Calculated properties

DFT-r2SCAN gives a (010) film of Tl2Se5 (about 12 Å thick, with Te for the outermost Se) a calculated band gap of 0.32 eV. r2SCANh predicts that Cs2NiPdC4N4Br2 [I4/mmm] has a calculated band gap of 3.04 eV. DFT-PBEsol predicts that the (0 1 0) face of yttrium niobate [P2/c] (10.8 Å film) has a calculated band gap of 3.18 eV. As measured, bulk YNbO4 (monoclinic fergusonite, C2/c) has a band gap of 4.55 eV (powder, UV-vis diffuse reflectance). HSE12s gives the (10-10) face of Ga2LaNi2Sc [P-3m1] (14.7 Å film) a calculated band gap of 0.00 eV. HISS predicts that the (1 0 1) face of CsFI [I4/mmm] (8.5 Å film) has a calculated band gap of 3.36 eV. PBEsol+DMFT gives the (1 0 1) face of α″-Fe8N (4.1 Å film) a calculated band gap of 0.00 eV. DFT (LDA) gives ZrNbSn2Te7Se [Pm] a calculated band gap of 0.00 eV. HSEsol predicts that the (0 1 0) face of Al2Ca3Ga4 [C2/m] (6.6 Å film) has a calculated band gap of 0.00 eV.